[PET-OMat-S (machine-learned potential)] Na2ZrSeO6 [R-3], -2% biaxial strain in the (0001) plane: strain-induced change in total energy = 8.209 meV/atom, mean in-plane stress σ∥ (positive = tensile) = -5.831 GPa
[PBEsol+DMFT] V2CuO6 [P-1], -0.8% isotropic strain within the (001) plane: largest long-lived d-shell local moment in the paramagnetic state = 0.805 μ_B, largest instantaneous d-electron local moment = 0.934 μ_B
[r²SCAN] V2Pt2Se7Te [P3m1], spins ferromagnetic: D(E) averaged from about 0.4 eV below to about 0.4 eV above EF = 0.438 states/eV per atom, spin polarization near the Fermi level = 69.22 %, maximum spin magnetic moment on a single atom = 1.544 μ_B
[r²SCAN+D3(BJ)] Sb3Ga3N5As [P3m1], +0.5% isotropic strain within the (0001) plane: out-of-plane strain normal to (0001) = -0.263 %
[r²SCAN] TaHf3Se8 [R-3m]: D(E) averaged from about 0.4 eV below to about 0.4 eV above EF = 0.288 states/eV per atom
[HSE06] Mg2Fe3Ga [R-3m]: net magnetization = 1.46 μ_B/atom
[HSE06] AlNiCl6 [C2/m]: maximum spin magnetic moment on a single atom = 0.964 μ_B
[vdW-DF-cx] NbTa5S8 [Pm], at a pressure of 4.5 GPa: D(E) averaged from about 0.4 eV below to about 0.4 eV above EF = 0.385 states/eV per atom
[PET-OMat-S (machine-learned potential)] Pt4Zr3Sb4 [I-42m]: elastic constant C44 = 69.16 GPa, Poisson's ratio from the Hill-averaged bulk and shear moduli = 0.300, aggregate compressional wave velocity VP = 4.359 km s⁻¹, polycrystalline shear wave velocity = 2.329 km s⁻¹, elastic Debye temperature θD = 270.2 K
[TPSS] rock-salt GaP [Fm-3m]: D(E) averaged from about 0.2 eV below to about 0.2 eV above EF = 0.539 states/eV per atom, Fermi-surface average of vF = 8.039 10⁵ m/s
[PET-OMat-S (machine-learned potential)] CrSb2O6 [P4_2/mnm]: bulk modulus = 162 GPa
[r²SCAN] RbKCuAs [P21/m]: E_form = -0.44 eV/atom
[HSE06] SrBaCs2Te2F2 [P4mm], at a pressure of 6 GPa: length of lattice vector a = 4.674 Å, cell length c = 10.32 Å, ρ = 5.773 g/cm³, nearest-neighbor distance averaged over all atoms = 2.967 Å, shortest Ba–X distance (X in the first shell) = 2.622 Å, longest Ba–neighbour distance in the first coordination sphere = 2.622 Å
[PBE0] SiF4 [Fdd2]: computed minimum direct band gap = 10.89 eV
[SevenNet-0 (machine-learned potential)] CuAg7 [Fm-3m]: E_form = 0.04 eV/atom
[HSE06] Mg2Ba2Sb3 [C2/m], +1% uniaxial deformation along [001], cell otherwise fixed: computed energy band gap = 0.76 eV
[PBEsol] Ni2Pt2CoFe3 [Pmmm], +0.75% axial strain in the [100] direction: length of lattice vector a = 3.681 Å, b-axis length = 3.662 Å, cell length c = 7.147 Å, ρ = 12.65 g/cm³, nearest-neighbor distance averaged over all atoms = 2.550 Å, shortest Fe–X distance (X in the first shell) = 2.539 Å
[PBEsol] TiNbMn4 [F-43m]: E_form = -0.25 eV/atom
[PET-OMat-S (machine-learned potential)] Pb2Nb3 [P4/mbm] (remark: without LO-TO splitting): ω_max(Γ) = 208 cm-1
[r²SCAN] SrC2 [P-1]: mean atomic volume = 19.1 A^3/atom [observed: SrC2 (I4/mmm): volume 19.09 Å³/atom (diffraction)]
[SevenNet-0 (machine-learned potential)] AgNi2Zr5 [P-4m2]: mean atomic volume = 18.8 A^3/atom
[r²SCAN] GeCu2O4 [C2/c], -1% biaxial strain in the (110) plane: maximum spin magnetic moment on a single atom = 0.666 μ_B, strain-induced change in total energy = 1.453 meV/atom, mean in-plane stress σ∥ (positive = tensile) = -1.677 GPa [observed: GeCu2O4 (I41/amd): ordered moment 0.89 μB (for Cu, roughly, at 2 K, by neutron diffraction, on a powder)]
[GAM] C12H8O2S [C2/c]: electron effective mass = 3.90 m_e
[r²SCAN] Co7Nb6 [R-3m], in the unit cell of Nb6Pd7: net magnetization = 0.95 μ_B/atom